DFT results

monoclinic BeCd3S2Te2 (space group Cm, #8) was studied in GGA-PBEsol, where its bulk modulus equals 53 GPa.
Within HISS+SOC, trigonal TlCdRhCl6 (space group P312, #149) ((10-10)-plane biaxial strain: -1%) is found to have a volume of 28.4 Å³/atom.
wurtzite GaAs (space group P63mc, #186) (+6.75% [0001]/[11-20] shear strain) was studied in HSE06 hybrid DFT, where its mean distance to the nearest neighbour equals 2.442 Å, its shortest distance from Ga to its first shell of neighbours equals 2.442 Å and its longest distance from Ga to its first shell of neighbours equals 2.478 Å.
tetragonal CaMg2NP (space group P4/mmm, #123) was studied in DFT-LDA, where its electron effective mass equals 0.06 m_e.
tetragonal RbK2TeF (space group P4/mmm, #123) was studied in GGA-PBEsol, where its bulk modulus equals 22 GPa.
hexagonal MgTi5 (space group P-6m2, #187) was studied in PET-MAD-S 1.6 (machine-learned potential), where its volume equals 18.1 Å³/atom.
Within r2SCAN0, rhombohedral Sb2Se2Te (space group R3m, #160) (ε = +1% along [0001], all other strain components zero) (remark: doubtful: the step to a band edge, which was taken from another method's bands, may not hold here) is found to have a calculated band gap of 0.95 eV.
hexagonal ZnO (space group P63mc, #186) ((11-20)-plane biaxial strain: -1%) was studied in HSE06 hybrid DFT, where its strain normal to the (11-20) plane equals 1.090 %.
HfV3S3Se5 (space group P3m1) was studied in r2SCAN+D3(BJ), where its calculated band gap equals 0.00 eV.
tetragonal HfVSn (space group I4/mmm, #139) was studied in HSE06 hybrid DFT, where its bulk modulus equals 140 GPa.
Within r2SCAN meta-GGA, cubic MgMo2O4 (space group Fd-3m, #227) (pressurized to 3 GPa) is found to have a lowest optical phonon at the zone centre (negative if imaginary) of -539.9 cm⁻¹.
Within r2SCAN meta-GGA, rhombohedral Y2Ga2Se (space group R-3m, #166) is found to have a lattice constant a of 4.111 Å, a lattice constant c of 22.87 Å, a density of 5.898 g/cm³ and a mean distance to the nearest neighbour of 2.749 Å.
Within DFT-LDA, monoclinic Ca4H6BrCl (space group C2/m, #12) (+1.5% biaxial strain parallel to (010), zero out-of-plane strain) is found to have a calculated band gap of 1.22 eV.
As measured, unstrained SnO2 (P42/mnm) has a highest zone-centre phonon of 781 cm⁻¹ (Raman). Within HSE06 hybrid DFT, rutile SnO2 (-0.8% uniaxial deformation along [110]) (remark: without LO-TO splitting) is found to have a highest zone-center phonon of 784 cm-1.
cubic FeIn (space group Pm-3m, #221) was studied in SevenNet-0 (machine-learned potential) (remark: without LO-TO splitting), where its highest zone-center phonon equals 152 cm-1.
Within HSE06 hybrid DFT, Ti2Mo2C3 (space group C2/m) is found to have a calculated band gap of 0.00 eV.
purple plague (AuAl2) (space group Fm-3m) was studied in r2SCAN meta-GGA, where its density of states within about 0.2 eV of the Fermi level equals 0.294 states/eV per atom and its mean Fermi velocity equals 11.22 10⁵ m/s.
monoclinic Na2ZnHfSeS3 (space group Cm, #8) was studied in DFT-LDA, where its hole mass (harmonic mean over directions) equals 1.324 m_e.
KHCl2 (space group I4/mcm) was studied in r2SCAN+D4, where its calculated band gap equals 6.36 eV.
In the lab, unstrained MgO (rock-salt, Fm-3m) shows a band gap of 7.8 eV (approximate). Within LAK, MgO (-1% uniaxial deformation along [001]) is found to have a calculated band gap of 5.99 eV.
Within DFT-LDA, trigonal Zr2C (space group P-3m1, #164) is found to have a density of states within about 0.2 eV of the Fermi level of 0.739 states/eV per atom and a mean Fermi velocity of 2.839 10⁵ m/s.
tetragonal NaBaAgSnS4 (space group I-4, #82) (pressurized to 1 GPa) was studied in r2SCAN meta-GGA (remark: without LO-TO splitting), where its highest zone-center phonon equals 355 cm-1.
orthorhombic Ta3Pd (space group Cmmm, #65) was studied in GGA-PBEsol, where its transverse speed of sound in a polycrystal equals 2.006 km/s and its elastic Debye temperature equals 262.8 K.
monoclinic AlScGe2O7 (space group C2, #5) was studied in HSE06 hybrid DFT, where its calculated band gap equals 5.90 eV.